Calculated properties

GFN1-xTB (tight binding) gives Ga2Al2P3As (Cm) (+0.5% uniaxial strain along [001]) a cell volume per atom of 22.1 Å3/atom. PET-OMat-S (machine-learned potential) predicts that NiCo7Si8 (R3) has a C44 of 105.4 GPa, a Poisson's ratio (Voigt–Reuss–Hill average) of 0.283, a longitudinal sound velocity v_l (polycrystalline) of 7.445 km s⁻¹, an aggregate shear-wave velocity V_S of 4.098 km s⁻¹ and a Debye temperature Θ_D from the average sound velocity of 613.2 K. optB88-vdW gives PtSn2S3Se3 (Cm) a cell volume per atom of 23.7 Å3/atom. LDA gives ordered Sn0.5Ge0.5Se (Pmc21) ((001) plane strained biaxially by -1.5%) an electron effective mass of 0.19 m_e. PBEsol gives RbCsGe2Br6 (Pm) (lattice parameters set to CsRbGe2I6 values) an average high-frequency dielectric constant of 3.104 and a zero-frequency electronic refractive index (directional average) of 1.762. rigid-ion Morse (force field) gives orthorhombic tridymite (SiO2) (C2221) a cell volume per atom of 15.2 Å3/atom. Experimentally, SiO2 (C2221) has a volume of 15.08 Å³/atom (diffraction). HSEsol gives HgSe (P63mc) (lattice parameters set to HgS values) a theoretical E_gap of 0.00 eV. When unstrained HgSe (F-43m) is measured, the band gap is 0.0 eV (zero-gap material). CHGNet 0.3.0 (machine-learned potential) predicts that TiVSi4 (P2/c) has a cell volume per atom of 13.4 Å3/atom.